{"formula": "Pb5Ge11", "sg": "P3m1", "case": "+2% equibiaxial strain in (0001)", "xc": "DFT-PBEsol", "atomic volume [A^3/atom]": 28.8}
{"formula": "VTaLi2Se6", "sg": "R3", "xc": "DFT-PBEsol", "atomic volume [A^3/atom]": 20.3}
{"formula": "Cs4P3Cl3", "sg": "Cm", "xc": "LAK", "theoretical band gap Eg [eV]": 0.80}
{"formula": "FeCoNi2", "sg": "F-43m", "xc": "DFT-PBE", "atomic volume [A^3/atom]": 11.2}
{"formula": "2H-WTe2", "xc": "GW (G0W0 from PBE)", "theoretical band gap Eg [eV]": 1.10, "measured": "WTe2 (1T', 6-layer polytype): band gap = 0.06 eV (quantum spin Hall monolayer on bilayer graphene/6H-SiC, ARPES)"}
{"formula": "Mo4SSe5Te2", "sg": "P3m1", "case": "+1.6% equibiaxial strain in (0001)", "xc": "PBE+D3(BJ)", "lattice parameter a [Å]": 3.364, "unit-cell edge length c [Å]": 25.54, "density ρ [g/cm³]": 7.072, "avg. NN distance rNN [Å]": 2.550, "minimum distance from Mo to its nearest neighbors [Å]": 2.431, "distance from molybdenum to the furthest atom in its first coordination sphere [Å]": 2.710}
{"formula": "PtTiSe4", "sg": "P-3m1", "case": "+1% equibiaxial strain in (0001)", "xc": "rev-vdW-DF2", "lattice parameter a [Å]": 3.695, "unit-cell edge length c [Å]": 11.02, "density ρ [g/cm³]": 7.124, "avg. NN distance rNN [Å]": 2.557, "minimum distance from Se to its nearest neighbors [Å]": 2.518, "distance from selenium to the furthest atom in its first coordination sphere [Å]": 2.595}
{"formula": "A-type Lu2O3", "sg": "P-3m1", "xc": "DFT-PBEsol", "atomic volume [A^3/atom]": 12.6, "measured": "Lu2O3 (I213): volume = 13.94 Å³/atom (diffraction)"}
{"formula": "NbInS4", "sg": "R-3m", "xc": "PET-OMat-S (machine-learned potential)", "ΔHf [eV atom⁻¹]": -0.48}
{"formula": "NbHfSr2O6", "sg": "P4/mmm", "xc": "SevenNet-0 (machine-learned potential)", "atomic volume [A^3/atom]": 14.0}
{"formula": "AlBNP", "sg": "Cm", "case": "+1% uniaxial strain along [001]", "xc": "revPBE", "theoretical band gap Eg [eV]": 0.00}
{"formula": "AlGaO3", "sg": "R3c", "xc": "DFT-r2SCAN", "me* [m₀]": 0.34}